DFT results

Q: What does r²SCAN give for a Liᵢ[0] center in rhombohedral TaSiC₂ (R3m) (28-atom cell)?
A: The maximum change in position of a host atom is 0.634 angstrom.

Q: What does PBE give for the (001) surface of S phase (MgCuAl₂) (3.5 Å film)?
A: The work function Φ is 3.9 eV.

Task: estimate the PET-OMAD-S (machine-learned potential) result for cubic mercury(II) telluride (HgTe) (F-43m).
Answer: V/N 35 Å^3/atom
In experiments on it, the volume is 33.85 Å³/atom (diffraction).

Q: What does RPBE give for monoclinic CuF2 (P21/c) (remark: doubtful: it includes the strain energy of another functional's geometry)?
A: The formation energy is -1.4 eV per atom.
When it is measured, the formation enthalpy is -543 kJ/mol (298 K).

Q: What does HSE06 give for monoclinic HfO2 (P21/c)?
A: The computed VBM–CBM gap is 5.6 eV.
Measurements on HfO2 (P21/c) find a band gap of 5.9 eV.

Q: What does PBEsol give for a trigonal PbGeCSi(11-20) slab (P3m1) (5.7 Å film)?
A: The work function Φ is 4.8 eV.

Q: What does PET-MAD-S 1.6 (machine-learned potential) give for a CrB-type calcium monosilicide(100) slab (13.5 Å film)?
A: The E_surf is 1.2 J m-2.

Task: estimate the HSE06 result for orthorhombic MgZn₃S₄ (Pmm2) (under +3% of biaxial strain in the (001) plane).
Answer: computed max. energy gap near E_F 3.224 eV and computed gap between the highest occupied and lowest unoccupied levels 3.224 eV
In the lab, Zn0.75Mg0.25S (alloy, P63mc) shows a band gap of 3.95 eV (film, 300 K, optical transmission).

Q: What does PBE give for a V_Si[0] center (site 1 of 2) in monoclinic Ge₃Si₃N₈ (C2) (28-atom cell)?
A: The total spin magnetic moment of the cell is 4.001 Bohr magnetons and the max. atomic spin moment m_s is 0.495 Bohr magnetons.

Task: estimate the PBE+D3(BJ) result for ZrTiSe4 (P2/m).
Answer: mean interlayer spacing ⟨d⟩ 5.924 angstrom

Q: What does rev-vdW-DF2 give for a 2D slab of PbO-type ferrous telluride (4 layers)?
A: The work function Φ is 4.5 eV.
Measurements on FeTe (P4/nmm) find a work function of 4.43 eV (film, 10 layers, (001) face, UPS).

Task: estimate the r²SCAN result for rhombohedral Li₄Mg₃Cd (R-3m).
Answer: near-Fermi-level density of states (DOS, window half-width ≈ 0.4 eV) 0.351 states/eV per atom

Q: What does LDA give for a neutral Fe vacancy in NaFeAs (P4/nmm) (24-atom cell, from the pure elements) (remark: doubtful)?
A: The E_form is 0.9 eV.

Task: estimate the LDA result for the (11-20) surface of hexagonal molybdenum mononitride (MoN) (P6₃/mmc) (7.1 Å film).
Answer: near-Fermi-level density of states (DOS, window half-width ≈ 0.2 eV) 0.597 states/eV per atom

Task: estimate the PBEsol result for rhombohedral CsKGe₂I₆ (R3m).
Answer: harmonic average of the effective mass of holes over crystal directions 0.100 m_0 and maximum phonon frequency at Γ (simulation cell) 163.2 cm-1

Task: estimate the r²SCAN result for tetragonal YCuAs₂ (P4/nmm).
Answer: V/N 19 Å^3/atom
Experiment gives it a volume of 18.67 Å³/atom (293 K, diffraction).

Task: estimate the PET-OMAD-S (machine-learned potential) result for Ge3Si (P63mc).
Answer: V/N 22 Å^3/atom

Q: What does PBE give for an orthorhombic WMoGeSi₃(010) slab (Amm2) (9.2 Å film)?
A: The work function Φ is 4.3 eV.

Q: What does MS2 give for rhombohedral Al₅PAs₄ (R3m)?
A: The harmonic average of the effective mass of holes over crystal directions is 0.309 m_0.

Task: estimate the r²SCAN result for a neutral Ge-on-Sn antisite in SnGe2SeTe2 (Cm) (24-atom cell).
Answer: computed max. energy gap near E_F 0.611 eV and computed gap between the highest occupied and lowest unoccupied levels 0.611 eV

Q: What does MACE-MPA-0 (machine-learned potential) give for monoclinic Li₂H₂SO₅ (P2₁)?
A: The V/N is 11 Å^3/atom.
When it is measured, the volume is 10.33 Å³/atom (diffraction).

Task: estimate the revPBE result for a trigonal Ga₂AlAsSb₂(11-20) slab (P3m1) (6.5 Å film).
Answer: computed VBM–CBM gap 0.3 eV

Q: What does PBE give for the (100) surface of Ga3Al2As5 (Imm2) (6.1 Å film)?
A: The computed minimum vertical band gap is 0.635 eV.
Experiment gives Al0.40Ga0.60As (alloy, F-43m) a band gap of 1.92 eV (film, 296 K, band-edge photoluminescence peak energy, composition by AES).

Q: What does r²SCAN give for the (110) surface of fcc Ca (Fm-3m) (5.9 Å film)?
A: The E_surf is 0.6 J m-2.